With r2SCAN+SOC, we obtain for Cs3Ag2Cl2Br3 (I4/mmm, #139) an atomic volume of 37.4 Å³ per atom.

Calculations on AgSc2AsSe2 (I-4m2, #119) (+1% uniaxial strain along [100]) with r2SCAN yield a minimum optical phonon frequency ω_min at the Γ point (imaginary modes negative) of 29.16 cm⁻¹, an orientationally averaged electronic relative permittivity ε_r,∞ of 6.878 and a directionally averaged long-wavelength refractive index of 2.623.

Calculations on Zr3Bi2 (R-3m, #166) (on the lattice of Ti3Bi2) with r2SCAN yield a mean distance to the closest neighbouring atom of 2.905 Å and a mean Zr-site bond distance (CN = 11) of 2.976 Å.

With r2SCAN, we obtain for HfTi3Pd2 (P4mm, #99) a ρλ along the c-axis of 17.01 10⁻¹⁶ Ω m².

With PBEsol, we obtain for Pb3ZnSe4 (I-42m, #121) (remark: doubtful) an average electron effective mass of 0.58 m_e.

Calculations on MgMnNi2C (P4/mmm, #123) with PET-OMat-S (machine-learned potential) (remark: not the ground state; without LO-TO splitting) yield an ω_max(Γ) of 628 cm⁻¹.

With HSE06, we obtain for CsNa2Bi (Pmmn, #59) (at 6 GPa) (remark: doubtful: the result may have an error that comes from the set-up or the analysis) a minimum optical phonon frequency ω_min at the Γ point (imaginary modes negative) of 81.14 cm⁻¹.

Calculations on MgCdZnS3 (R3m, #160) (+1% uniaxial strain along [11-20]) with PBEsol yield an atomic volume of 22.2 Å³ per atom.

Calculations on MoSeTe (R3m, #160) (-1.5% biaxial strain in the (0001) plane) with HSE12 yield a theoretical bandgap energy of 1.37 eV.

With PBEsol, we obtain for Rb2NaAsF6 (Fm-3m, #225) a minimum optical phonon frequency ω_min at the Γ point (imaginary modes negative) of 30.48 cm⁻¹, an orientationally averaged electronic relative permittivity ε_r,∞ of 2.420, a directionally averaged long-wavelength refractive index of 1.556 and a birefringence (n_e − n_o) of 0.000.

Calculations on SrCaI4 (P2/m, #10) (+1% biaxial strain in the (100) plane) with rVV10 (remark: without LO-TO splitting) yield an ω_max(Γ) of 184 cm⁻¹.

Calculations on PdZn3N (Pm-3m, #221) with r2SCAN yield an electronic density of states near the Fermi level (within about 0.2 eV) of 0.354 states/eV per atom, a direction-averaged ω_p of 5.288 eV and an orientationally averaged ρλ figure of merit of 11.21 10⁻¹⁶ Ω m².

Calculations on MoSi2-type Ti2Zn (I4/mmm) with r2SCAN yield an atomic volume of 16.1 Å³ per atom.

Calculations on vacancy-ordered double perovskite Rb2SnBr6 (+1.5% biaxial strain in the (001) plane) with PBEsol (remark: without LO-TO splitting) yield an ω_max(Γ) of 213 cm⁻¹.

With PBEsol, we obtain for Zr3MoAu2 (P4/mmm, #123) (on the lattice of Zr3MoRh2) a ρλ along the c-axis of 12.20 10⁻¹⁶ Ω m².

Calculations on VAg (P4/nmm, #129) with HSE06 yield an electronic density of states near the Fermi level (within about 0.2 eV) of 0.635 states/eV per atom.

Calculations on CuAu-ordered CuAlSe2 (P-4m2, #115) with PBEsol+D3 yield an atomic volume of 20.8 Å³ per atom. Measurements on CuAlSe2 (I-42d) find a volume of 21.54 Å³/atom (diffraction).

With PBEsol, we obtain for CsNaPtH2 (R3m) (remark: without LO-TO splitting) an ω_max(Γ) of 2047 cm⁻¹.

With rVV10, we obtain for I4BrCl (P1) a G_H of 4.72 GPa, a Hill-averaged Young's modulus of 12.48 GPa, a maximum zone-centre vibrational frequency of the computational cell of 275.6 cm⁻¹, an excess enthalpy over a mechanical mixture of P1 I2Br and P1 I2Cl of 1.421 meV atom⁻¹ and a Voigt-Reuss-Hill Poisson ratio ν_VRH of 0.323.

Calculations on Ag2CuIn (Imm2, #44) with PBEsol yield a minimum optical phonon frequency ω_min at the Γ point (imaginary modes negative) of 94.72 cm⁻¹, a dimensionless electron–phonon coupling λ_el-ph of 0.350 and an electron mean free path λ (300 K) of 15.75 nm.

With LDA, we obtain for Ni4AuGa3 (P4/mmm, #123) an electronic density of states near the Fermi level (within about 0.2 eV) of 0.566 states/eV per atom.

With GFN1-xTB (tight binding), we obtain for InGa3Al2P6 (Pmm2, #25) an incompressibility of 71 GPa.

With r2SCAN, we obtain for Mg2CaBN3 (P63/mmc) (-1% biaxial strain in the (0001) plane) a lattice parameter a of 3.803 Å, a unit cell dimension c of 15.75 Å, a ρ of 2.383 g cm⁻³, a mean distance to the closest neighbouring atom of 1.758 Å, a shortest center-to-vertex distance in the Mg coordination polyhedron of 2.026 Å and a largest Mg–ligand distance in the first coordination shell of 2.267 Å.

Calculations on Ta2TiSi3C6 (P3m1, #156) (+2.4% shear strain between [0001] and [11-20]) with HISS yield an electronic density of states near the Fermi level (within about 0.4 eV) of 0.233 states/eV per atom, an E_strain of 1.147 meV atom⁻¹ and a stress in shear of 1.515 GPa.